tetragonal AgLa<sub>2</sub> (P4/mmm, No. 123)
functional: GGA-PBEsol
density of states within about 0.2 eV of the Fermi level: 1.389 states/eV per atom
shear modulus (Hill average): 14.91 GPa
Young's modulus (Hill average): 39.51 GPa
elastic constant C11: 49.10 GPa
elastic constant C12: 32.06 GPa
elastic constant C13: 33.26 GPa

trigonal MgCd<sub>2</sub>S<sub>3</sub> (P3m1, No. 156), -2% biaxial strain in the (0001) plane
functional: HISS
theoretical smallest direct gap: 2.937 eV

stannite-type Cu<sub>2</sub>HgGeS<sub>4</sub>, -2.25% uniaxial strain along [110]
functional: PBE0
volume: 20.0 Å³ per atom
expt.: unstrained Cu2HgGeS4 (I-42m): volume = 19.84 Å³/atom (diffraction)

tetragonal HfGeAs (P4/nmm, No. 129)
functional: GGA-PBEsol
volume: 18.0 Å³ per atom